CaIr2NbTi in I-4m2, neutral Nb vacancy defect, 25-atom cell / r2SCAN / mean radial shift ⟨Δr⟩ of the defect's first neighbours (negative if inward) 0.114 Å / largest displacement of a host atom 0.120 Å
HfSn4S9Se, neutral S vacancy (site 9 of 9) in a sheet, 30-atom cell / N12-SX (remark: doubtful) / ionisation energy 5.91 eV
GeMn2 in P6_3/mmc / MS-B86bl / density of states within about 0.2 eV of the Fermi energy 0.619 states/eV per atom / spin polarization around the Fermi energy -6.87 % / largest atomic spin magnetic moment 2.811 μB
Ga2S2Te2Zn in P1 / PET-OMat-S (machine-learned potential) / V/N 26.6 Å^3/atom
LiO in P-6m2, neutral Li vacancy (site 2 of 2), 48-atom cell / PBEsol / calculated largest Eg near the Fermi energy 1.933 eV / calculated highest occupied to lowest unoccupied eigenvalue gap 0.000 eV [experiment: undoped LiO (P63/mmc): optical gap 3.0 eV (powder, 295 K, UV/Vis diffuse reflectance)]
BiSbSnTe4 in P2/m, 2D sheet, 2 layers / HISS / CBM depth below vacuum 4.24 eV
Pd2Sn3 in P6_3/mmc, (0001) face, 19.5 Å film / HISS / WF 4.02 eV
AlB2 in P-3m1 / r2SCAN+SOC / density of states within about 0.4 eV of the Fermi energy 0.112 states/eV per atom
GeSi7 in I-42m, Sb atom occupying a Si lattice site (site 2 of 3), 1 in 28 / AM05 / calculated largest Eg near the Fermi energy 0.390 eV / calculated highest occupied to lowest unoccupied eigenvalue gap 0.000 eV
Al3In3PSb5 in P3m1, neutral antisite Sb on the In sublattice (next to 4 Sb), 36-atom cell, from the pure elements / PET-OMat-S (machine-learned potential) / defect formation enthalpy ΔHf 1.17 eV
ScRh3B in Pm-3m, neutral B vacancy, 35-atom cell, from the pure elements / PET-OMat-S (machine-learned potential) / defect formation enthalpy ΔHf 0.90 eV
CdN2Si in Pna2_1 / HSE06 / calculated energy band gap 2.85 eV
AsClSe in C2/m, 2D sheet, 2 layers / r2SCAN+D3(BJ) / cleavage energy 0.28 J m⁻²
As4Sc5Se in Immm, (010) face, 10.8 Å film / HSE06 / WF 3.63 eV
Co3FeNi3 in I4mm / PBEsol / V/N 10.5 Å^3/atom
At4MgSn, neutral Sn vacancy defect in a sheet, 36-atom cell, from the pure elements / HSE06 (remark: doubtful: it includes the strain energy of another functional's geometry) / defect formation enthalpy ΔHf 2.11 eV